Calculated properties

Crystal; Symmetry; System; Functional; Remark; Result; expt.
RbBaRhF₆; No. 216; point defect Cl_F, 16.7% Cl; HSE12; -; "calculated widest band gap in the vicinity of the Fermi level 4.768 eV; calculated HOMO-LUMO gap 4.768 eV"; -
ScAgSe₂; No. 113; -; hybrid DFT (HSE06); -; "calculated widest band gap in the vicinity of the Fermi level 1.380 eV; calculated HOMO-LUMO gap 1.380 eV"; -
TiSnPt₂Se₈; -; point defect Al_Pt (site 1 of 2) in a sheet, 1 in 6; hybrid DFT (HSE06); -; "calculated widest band gap in the vicinity of the Fermi level 1.139 eV; calculated HOMO-LUMO gap 0.000 eV"; -
CdHg₂SeTe₂; No. 5; point defect Ag_Hg (next to 2 Se and 2 Te), 1 in 10; hybrid DFT (HSE06); -; "calculated widest band gap in the vicinity of the Fermi level 0.333 eV; calculated HOMO-LUMO gap 0.000 eV"; -
ordered Mg₀.₅Zn₀.₅S; No. 115; point defect Cl_S, under +1.5% of biaxial strain in the (001) plane, 1 in 16; mTASK; -; "calculated widest band gap in the vicinity of the Fermi level 4.537 eV; calculated HOMO-LUMO gap 0.000 eV"; -
ZrGe₂O₆; No. 15; -; HSEsol; -; "calculated widest band gap in the vicinity of the Fermi level 5.963 eV; calculated HOMO-LUMO gap 5.963 eV"; -
Ga2SSe2; Cc; neutral S vacancy, 30-atom cell; GW (G₀W₀@HSE06); -; "calculated widest band gap in the vicinity of the Fermi level 2.973 eV; calculated HOMO-LUMO gap 2.973 eV"; -
angelellite (Fe₄As₂O₁₁); -; -; HISS; not the ground state; "calculated widest band gap in the vicinity of the Fermi level 3.462 eV; calculated HOMO-LUMO gap 3.462 eV; maximum atom-resolved spin moment 4.219 Bohr magnetons"; ordered moment = 4.37 μB (for Fe, neutron powder diffraction)